{"compound": "GaAlInP3", "space_group": "#156", "method": "PET-MAD-S 1.6 (machine-learned potential)", "V/N [Å^3/atom]": 22.1}
{"compound": "Co4NiSi10", "space_group": "#87", "system": "-1.5% biaxial strain in the (001) plane", "method": "DFT (PBEsol)", "out-of-plane strain ε⊥ for the (001) orientation [%]": 1.925}
{"compound": "NaNbO3", "space_group": "#160", "system": "+2.25% shear strain between [1-100] and [11-20]", "method": "DFT (PBEsol)", "calculated smallest valence-to-conduction band gap at the same k-point [eV]": 3.039, "experiment": "unstrained NaNbO3 (Pbcm): smallest direct gap = 4.45 eV (295 K, spectroscopic ellipsometry)"}
{"compound": "TaWSi4", "space_group": "Cmmm", "method": "DFT (PBEsol)", "a-axis lattice constant [angstrom]": 4.576, "cell length b [angstrom]": 7.978, "length of lattice vector c [angstrom]": 4.573, "ρ_calc [g/cc]": 9.490, "mean nearest-neighbour distance [angstrom]": 2.645}
{"compound": "B32 LiAl", "system": "+1% uniaxial strain along [001]", "method": "WC", "average DOS within approximately ±0.2 eV of the Fermi level [states/eV per atom]": 0.171, "average vF [10⁵ m/s]": 5.671}
{"compound": "TaTiRu2", "space_group": "#123", "method": "DFT (LDA)", "V/N [Å^3/atom]": 14.5}
{"compound": "ordered PbZr0.5Ti0.5O3", "space_group": "#25", "method": "rVV10+U", "remark": "doubtful", "harmonic mean of the directional hole effective masses [mₑ]": 0.552}
{"compound": "Mn2Fe3", "space_group": "Fmmm", "system": "-1.2% uniaxial strain along [010]", "method": "PET-OMat-S (machine-learned potential)", "V/N [Å^3/atom]": 11.2}